DFT results

## NiAs-type aluminum arsenide, (11-20) facet, 7.5 Å film
PBE results
computed band gap Eg: 0.00 eV
expt.: bulk AlAs (zinc blende, F-43m): band gap 2.2 eV (300 K)

## Sb2SeTe2 (space group R-3m), isolated sheet, 1 layer
HSE06 results
computed band gap Eg: 1.14 eV
expt.: bulk Sb2SeTe2 (alloy, R-3m): band gap 0.42 eV (98 K, FTIR)

## In3Sb3SeTe2S6 (space group Cm)
PBE+D3(BJ) results
computed band gap Eg: 0.24 eV

## Li2ClI (space group R-3m), (11-20) facet, 10.0 Å film
HSE06 results
computed band gap Eg: 4.55 eV

## rock-salt germanium carbide (space group Fm-3m), (001) facet, 10.9 Å film
PBEsol results
computed band gap Eg: 0.00 eV

## Ga6Te3SeS2, isolated sheet
LDA results
computed band gap Eg: 1.00 eV

## phenacite-type germanium nitride, (0001) facet, 7.8 Å film
PBEsol results
computed band gap Eg: 0.61 eV

## In6Ga2Se5S3, isolated sheet
HSE03 results
computed band gap Eg: 2.19 eV

## AlGaTe2, isolated sheet
SCAN results
computed band gap Eg: 1.58 eV

## silicon (Si), (001) facet, 16.3 Å film, hydrogen-capped
LDA results
computed band gap Eg: 0.81 eV
expt.: bulk Si (cubic, Fd-3m): band gap 1.12 eV (298 K)

## LiAg2Au (space group Fmmm)
LDA results
computed band gap Eg: 0.00 eV

## PbSnTe2 (space group P4/mmm), (110) facet, 12.7 Å film
LDA results
computed band gap Eg: 0.72 eV

## BeNi (space group R-3m)
r2SCAN results
computed band gap Eg: 0.00 eV

## pyrite-type palladium diselenide, (001) facet, 12.2 Å film
RPBE results
computed band gap Eg: 0.00 eV
expt.: bulk PdSe2 (distorted pyrite-type orthorhombic, Pbca): band gap 0.4 eV

## GeSe2O6 (space group P21/c), (010) surface, 7.0 Å film
HSE06@PBE results
computed band gap Eg: 5.01 eV
expt.: bulk GeSe2O6 (P21/c): band gap 5.27 eV (powder, optical diffuse reflectance)

## mercury telluride (HgTe), (110)-oriented film, about 7 Å thick
r2SCAN results
computed band gap Eg: 0.96 eV

## In3AlGa2S3Se3 (space group Cm)
PBE0@PBE results
computed band gap Eg: 2.25 eV

## RuNi (space group R-3m), (10-10) facet, 3.7 Å film
PBEsol results
computed band gap Eg: 0.00 eV

## Sr2ZrSnO6 (space group Fm-3m)
PBE results
computed band gap Eg: 3.98 eV

## SiGeC2, isolated sheet
revTPSS results
computed band gap Eg: 2.41 eV

## Au2As2P (space group C2/m)
HSE06 results
computed band gap Eg: 0.36 eV

## PbCdSnTeSe2 (space group Cm)
PBE results
computed band gap Eg: 0.00 eV

## In2Ga2AlP5 (space group Cm), (010) surface, 7.9 Å film
HSE06@PBE results
computed band gap Eg: 2.05 eV

## alpha-gallium oxide, (0001) facet, 9.0 Å film
HSE06@PBE results
computed band gap Eg: 4.67 eV
expt.: bulk Ga2O3 (α, corundum, R-3c): band gap 5.1 eV

## W4Mo (space group Fmmm), (010) facet, 6.7 Å film
r2SCAN results
computed band gap Eg: 0.00 eV

## TiSnS4 (space group Cm), isolated sheet, 2 layers
LDA results
computed band gap Eg: 0.00 eV

## hafnium nitride iodide (HfNI) (space group R-3m), isolated sheet, 1 layer
HSE03 results
computed band gap Eg: 1.59 eV

## MgZnO2 (space group P4/mmm)
HSE06@PBE results
computed band gap Eg: 3.49 eV
expt.: MgZnO2 (alloy, P63mc): band gap 4.5 eV (film)

## Na4TaNb3O12 (space group Im-3m)
HSE06@PBE results
computed band gap Eg: 3.71 eV

## ZrTiSi2 (space group Pmn2_1), (010) facet, 20.1 Å film
PBE results
computed band gap Eg: 0.00 eV

## BiSbSeTe2, sheet
HSE06 results
computed band gap Eg: 1.12 eV

## hexagonal graphite (carbon), isolated sheet, 1 layer
HSE06 results
computed band gap Eg: 0.00 eV
expt.: C (P63/mmc): band gap 0.0 eV (film, 1 layer, electrical transport in field-effect transistors)